DFT results

HSE06 run on NaNbO3 (space group Pnma) finished: calculated energy band gap = 3.42 eV; vs experimental value: NaNbO3 (Pbcm): band gap 3.78 eV (295 K, spectroscopic ellipsometry)